DFT results

PBEsol predicts that Ta₂SiB in P6₃/mmc (cell parameters taken from Ta₂GaB) has a resistivity from phonons at 300 K (in the basal plane) of 12.44 μΩ cm, a resistivity from phonons at 300 K (along c) of 17.66 μΩ cm, an electron-phonon coupling constant λ of 0.323 and an electrons' mean free path at 300 K of 10.53 nm. r2SCAN gives Hf4AsN2S in P-6m2 a resistivity from phonons at 300 K (in the basal plane) of 31.75 μΩ cm, a resistivity from phonons at 300 K (along c) of 59.44 μΩ cm, an electron-phonon coupling constant λ of 0.677 and an electrons' mean free path at 300 K of 4.317 nm. r2SCAN predicts that MgPd₅Al₄ in P4/mmm has a resistivity from phonons at 300 K (in the basal plane) of 7.412 μΩ cm, a resistivity from phonons at 300 K (along c) of 10.54 μΩ cm, an electron-phonon coupling constant λ of 0.392 and an electrons' mean free path at 300 K of 14.18 nm. PBEsol gives YCo2BSi in I4mm (on the lattice of ScCo2BSi) a resistivity from phonons at 300 K (in the basal plane) of 12.21 μΩ cm, a resistivity from phonons at 300 K (along c) of 5.216 μΩ cm, an electron-phonon coupling constant λ of 0.201 and an electrons' mean free path at 300 K of 13.87 nm. PBEsol gives Ni₂AgSn in P6₃/mmc (cell parameters taken from Ni₂InSn) a resistivity from phonons at 300 K (in the basal plane) of 10.72 μΩ cm, a resistivity from phonons at 300 K (along c) of 19.67 μΩ cm, an electron-phonon coupling constant λ of 0.339 and an electrons' mean free path at 300 K of 7.462 nm. PBEsol gives TiPd₂Zn in I4/mmm (remark: doubtful) a resistivity from phonons at 300 K (in the basal plane) of 46.35 μΩ cm, a resistivity from phonons at 300 K (along c) of 39.20 μΩ cm, an electron-phonon coupling constant λ of 0.165 and an electrons' mean free path at 300 K of 14.34 nm. PBEsol gives IrPt₃ in I4/mmm a resistivity from phonons at 300 K (in the basal plane) of 11.24 μΩ cm, a resistivity from phonons at 300 K (along c) of 17.18 μΩ cm, an electron-phonon coupling constant λ of 0.596 and an electrons' mean free path at 300 K of 4.354 nm. PBEsol gives HfVCN in P6̄m2 (cell parameters taken from HfNbCN) (remark: doubtful) a resistivity from phonons at 300 K (in the basal plane) of 51.96 μΩ cm, a resistivity from phonons at 300 K (along c) of 65.87 μΩ cm, an electron-phonon coupling constant λ of 0.214 and an electrons' mean free path at 300 K of 8.159 nm. r2SCAN gives Pt₂Rh in I4/mmm a resistivity from phonons at 300 K (in the basal plane) of 11.24 μΩ cm, a resistivity from phonons at 300 K (along c) of 11.97 μΩ cm, an electron-phonon coupling constant λ of 0.659 and an electrons' mean free path at 300 K of 3.789 nm. r2SCAN predicts that LaNi₂P₂ in I4/mmm has a resistivity from phonons at 300 K (in the basal plane) of 39.11 μΩ cm, a resistivity from phonons at 300 K (along c) of 24.67 μΩ cm, an electron-phonon coupling constant λ of 0.451 and an electrons' mean free path at 300 K of 5.630 nm. In the lab, it shows a resistivity of 152 μΩ cm (polycrystal, 300 K, four-probe ac). PBEsol gives MgTaN₂ in P4/mmm a resistivity from phonons at 300 K (in the basal plane) of 16.47 μΩ cm, a resistivity from phonons at 300 K (along c) of 8.383 μΩ cm, an electron-phonon coupling constant λ of 0.724 and an electrons' mean free path at 300 K of 11.58 nm. r2SCAN gives WVN₂ in P6̄ a resistivity from phonons at 300 K (in the basal plane) of 16.93 μΩ cm, a resistivity from phonons at 300 K (along c) of 12.93 μΩ cm, an electron-phonon coupling constant λ of 0.462 and an electrons' mean free path at 300 K of 5.775 nm. PBEsol predicts that Nb₃Ta₂Mo₂ in R3̄m (cell parameters taken from Nb₃W₂Mo₂) has a resistivity from phonons at 300 K (in the basal plane) of 10.88 μΩ cm, a resistivity from phonons at 300 K (along c) of 11.96 μΩ cm, an electron-phonon coupling constant λ of 0.557 and an electrons' mean free path at 300 K of 6.556 nm. r2SCAN predicts that RuCu in P4/nmm has a resistivity from phonons at 300 K (in the basal plane) of 8.019 μΩ cm, a resistivity from phonons at 300 K (along c) of 15.37 μΩ cm, an electron-phonon coupling constant λ of 0.364 and an electrons' mean free path at 300 K of 7.469 nm. PBEsol gives HfWRuC in P-6m2 (on the lattice of TiWRuC) a resistivity from phonons at 300 K (in the basal plane) of 15.55 μΩ cm, a resistivity from phonons at 300 K (along c) of 62.75 μΩ cm, an electron-phonon coupling constant λ of 0.395 and an electrons' mean free path at 300 K of 5.974 nm. PBEsol predicts that rock-salt TiN in Fm-3m (+0.5% biaxial strain in the (001) plane) has a resistivity from phonons at 300 K (in the basal plane) of 15.21 μΩ cm, a resistivity from phonons at 300 K (along c) of 13.97 μΩ cm, an electron-phonon coupling constant λ of 0.689 and an electrons' mean free path at 300 K of 4.182 nm. Experimentally, unstrained TiN (face-centred cubic, Fm-3m) has a resistivity of 21.7 μΩ cm.